Crystal & Symmetry & System & lab value & Functional & Remark & Result \\
\hline
Ba4Zn3AgGe4 (barium zinc silver germanide) & I-42m & - & - & DFT (r2SCAN) & - & formation energy per atom -0.51 eV atom⁻¹ \\
WMo2S4Te2 & Cm & under uniaxial strain of +2% in the [010] direction, other dimensions fixed & - & r2SCAN+D3(BJ) & without LO-TO splitting & highest phonon wavenumber at q = 0 (without LO–TO splitting) 425 1/cm \\
intermetallic MgLaY & I4mm & [110]–[001] shear strain: +3.38% & - & DFT (r2SCAN) & - & lowest optical-branch frequency at the BZ center (negative for an imaginary mode) 46.08 1/cm \\
CsNaMg2As2 & P4mm & - & - & hybrid DFT (HSE06) & - & θ_D^el 200.8 K \\
CaInSnH (calcium indium tin hydride) & P3m1 & - & - & DFT (r2SCAN) & - & V/N 23.0 Å^3/atom \\
c-titanium disulphide & - & (110) in-plane biaxial strain of -0.75% & unstrained TiS2 (C2/m): volume 39.12 Å³/atom (diffraction) & DFT (r2SCAN) & - & V/N 19.5 Å^3/atom \\
KRbAuBr3I & Pm & - & - & DFT (r2SCAN) & - & theoretical energy gap 0.00 eV \\
Ta3VRh4 & I4/mmm & - & - & hybrid DFT (HSE06) & - & theoretical energy gap 0.00 eV \\